Calculated properties

According to r²SCAN+D3(BJ), Cd3GaIn2P3Se3 in Cm, no. 8 (+1.6% biaxial strain in the (010) plane, other dimensions held) has a calculated minimum direct energy gap of 0.794 eV. At the HSE06 hybrid DFT level, MgO2Zn in Cmmm, no. 65 (+1.5% biaxial strain in the (001) plane) shows a calculated minimum direct energy gap of 3.771 eV. When MgO2Zn (alloy, P63mc) is measured, the band gap is 4.5 eV (film). At the HSEsol level, P2Pd in C2/c, no. 15 shows a calculated minimum direct energy gap of 1.344 eV. At the GGA-PBEsol level, HfSi2GeO8 in Cmm2 shows a calculated minimum direct energy gap of 2.617 eV. At the HSE06+D3(BJ) level, CsTaOBrCl3 in P1 shows a calculated minimum direct energy gap of 3.839 eV. At the DD-r²SCANH level, BiSbTe5 in Cm, no. 8 (-3% uniaxial strain along [010]) shows a calculated minimum direct energy gap of 1.060 eV. At the GGA-PBEsol level, Al5As4Sb in I-4, no. 82 (-1.6% uniaxial strain along [001]) shows a calculated minimum direct energy gap of 1.710 eV. According to DD-RSH-CAM, Al3Ga2P2Sb3 in R3m, no. 160 has a calculated minimum direct energy gap of 0.896 eV. According to DD-r²SCANH, AgKSe in P4/nmm, no. 129 (+5.4% shear strain between [001] and [110]) has a calculated minimum direct energy gap of 1.896 eV. According to GGA-PBEsol, As2Ba3Br3PSr3 in Cm, no. 8 has a calculated minimum direct energy gap of 1.249 eV. At the GW (G0W0@PBE) level, BGaNP in P3m1, no. 156 (-3.6% biaxial strain in the (0001) plane) shows a calculated minimum direct energy gap of 1.476 eV. According to r²SCANh, γ-InSe (+2.4% biaxial strain in the (0001) plane, other dimensions held) has a calculated minimum direct energy gap of 0.861 eV. Experimentally, unstrained InSe (rhombohedral, R3m) has a smallest direct gap of 1.35 eV. According to DD-PBE0, RbTe2Y in R-3m, no. 166 (on the lattice of RbScTe2) has a calculated minimum direct energy gap of 2.596 eV. At the r2SCAN meta-GGA level, Ag2Se2Sr in I4/mmm, no. 139 shows a calculated minimum direct energy gap of 1.121 eV. At the HSE06 hybrid DFT level, K2S2Sr in P-3m1, no. 164 shows a calculated minimum direct energy gap of 3.649 eV. According to HSE06 hybrid DFT, PtN2 in Pa-3 (+1.5% uniaxial strain along [001], other dimensions held) has a calculated minimum direct energy gap of 2.477 eV. According to r²SCANh, Ba2O6TaTl in Fm-3m, no. 225 has a calculated minimum direct energy gap of 4.029 eV. At the HSE06 hybrid DFT level, GeHfO8Pb2 in Cmm2, no. 35 (on the lattice of HfSn2GeO8) shows a calculated minimum direct energy gap of 2.568 eV. At the TASK level, AsClMgSr in R3m, no. 160 shows a calculated minimum direct energy gap of 3.742 eV. According to DFT-LDA, F in R-3m, no. 166 (at 4.5 GPa) has a calculated minimum direct energy gap of 1.835 eV. According to r²SCAN+D3(BJ), C2H3AgClN in P21/m, no. 11 has a calculated minimum direct energy gap of 3.472 eV. At the HSE06 hybrid DFT level, LaO10Pd4Y3 in Pm, no. 6 (+1.2% biaxial strain in the (001) plane) shows a calculated minimum direct energy gap of 2.900 eV. According to evGW0@r²SCAN, AlGaIn2P4 in Cm, no. 8 has a calculated minimum direct energy gap of 2.123 eV. According to GGA-PBEsol, BiNbO4 in C2, no. 5 has a calculated minimum direct energy gap of 3.079 eV. When BiNbO4 (P-1) is measured, the band gap is 3.36 eV (powder, diffuse reflectance).